With r²SCAN+rVV10, we obtain for CsLuMnSe$_3$ (Cmcm) a volume per atom of 29.2 Å³/atom.
With DFT (r2SCAN), we obtain for Cu$_5$Cd$_2$O$_8$ (Immm) a D$_{calc}$ of 5.51 g/cc, a decomposition energy (negative if stable) of 109 meV atom⁻¹, an E$_{coh}$ per atom of 3.72 eV per atom and a D(E$_F$) of 0.24 per eV per atom.
With DFT-PBEsol, we obtain for delafossite CuCoO$_2$ a magnetic moment per atom of 0.00 μB per atom.
Calculations on ScFeRh$_2$ (Fm$\bar{3}$m) with DFT (r2SCAN) yield a magnetic moment per atom of 1.15 μB per atom.
With r²SCAN+D4, we obtain for Cl$_2$O$_4$ (P2$_1$) a ΔH$_f$ of 0.15 eV per atom.
Calculations on Li8Fe3N6 (Ibam) with DFT (r2SCAN) yield a ΔH$_f$ of -0.51 eV per atom.
With DFT-PBE, we obtain for PbTiB2O6 (Pmn21) a ΔH$_f$ of -2.33 eV per atom.
Calculations on Fe$_3$Os$_3$Ga$_2$ (P$\bar{4}$m2) with DFT (r2SCAN) yield a magnetic moment per atom of 1.17 μB per atom.
Calculations on TlHgF3 (Pm-3m) with DFT-PBE yield a magnetic moment per atom of 0.00 μB per atom.
Calculations on TlSbSe$_2$ (P$\bar{1}$) with r²SCAN+rVV10 yield a volume per atom of 28.8 Å³/atom. Measurements on TlSbSe2 (Cmmm) find a volume of 28.21 Å³/atom (diffraction).
With r²SCAN+rVV10, we obtain for Nb$_4$Se (P4$_2$/m) a magnetic moment per atom of 0.00 μB per atom.
With DFT-PBE, we obtain for UIr$_2$Si$_2$ (P4/nmm) a magnetic moment per atom of 0.00 μB per atom.
With DFT (r2SCAN), we obtain for RbDySe$_4$ (P4/nbm) a ΔH$_f$ of -1.35 eV per atom.
Calculations on K$_2$Ag$_4$Cr$_3$O$_{12}$ (P1) with DFT (r2SCAN) yield a volume per atom of 15.8 Å³/atom.
With hybrid DFT (HSE06), we obtain for Li2HfO3 (C2/c) a calculated direct band gap of 6.11 eV.
Calculations on BaZrB$_2$S$_6$ (R$\bar{3}$) with hybrid DFT (HSE06) yield a calculated direct band gap of 2.63 eV.
With DFT (r2SCAN), we obtain for GdCo$_3$Si$_2$ (P6/mmm) a ΔH$_f$ of -0.55 eV per atom.
With DFT-PBE, we obtain for VCoP (Pnma) a magnetic moment per atom of 0.00 μB per atom.
With DFT (r2SCAN), we obtain for Mn2Rh4AlSi (R-3m) a magnetic moment per atom of 1.14 μB per atom.
Calculations on NaAl(CO$_3$)$_2$ (C2/c) with r²SCAN+rVV10 yield an elastic shear modulus of 50 GPa and a Young modulus of 126 GPa.
With r²SCAN+rVV10, we obtain for LiRhSe$_2$ (P$\bar{3}$m1) a volume per atom of 17.7 Å³/atom.
With DFT (r2SCAN), we obtain for PaPtGe (P3m1) a magnetic moment per atom of 0.00 μB per atom.
With r²SCAN+rVV10, we obtain for Sr$_2$BN$_2$(N$_3$) (R$\bar{3}$m) a volume per atom of 17.9 Å³/atom.
With hybrid DFT (HSE06), we obtain for InPS4 (I-4) a calculated VBM–CBM gap of 3.50 eV. In experiments on it, the band gap is 3.44 eV.
Calculations on Li$_2$Pd$_2$PtO$_7$ (C2/m) with DFT (r2SCAN) yield a ΔH$_f$ of -0.94 eV per atom.
With DFT (r2SCAN), we obtain for Sr$_2$LaVO$_6$ (Cmc2$_1$) (spin-restricted) a D$_{calc}$ of 4.67 g/cc and an E$_{coh}$ per atom of 6.17 eV per atom.
Calculations on ThAsN (P4/nmm) with DFT (r2SCAN) yield a ΔH$_f$ of -1.41 eV per atom.
With r²SCAN+rVV10, we obtain for NiSe6I2 (P-1) a ΔH$_f$ of -0.04 eV per atom.
With r²SCAN+rVV10, we obtain for Ho$_2$S$_3$ (R$\bar{3}$c) a D$_{calc}$ of 5.75 g/cc and a decomposition energy (negative if stable) of 25 meV atom⁻¹. Measurements on Ho2S3 (monoclinic, P21/m) find a density of 5.92 g/cm³.
With DFT (r2SCAN), we obtain for InAl$_3$O$_6$ (P2$_1$/m) a volume per atom of 10.5 Å³/atom.
Calculations on CrV$_7$O$_8$ (C2/m) with r²SCAN+U yield a max. atomic moment of 3.13 μB, a μ_0M_s of 0.00 T and an energy change from FM to the most stable non-FM ordering of -294 meV per magnetic atom.
Calculations on Mn2FeGe3 (Cmmm) with DFT (r2SCAN) yield a max. atomic moment of 2.44 μB, a μ_0M_s of 0.81 T, an abs(P(E$_F$)) of 7 % and an energy change from FM to the most stable non-FM ordering of 8 meV per magnetic atom.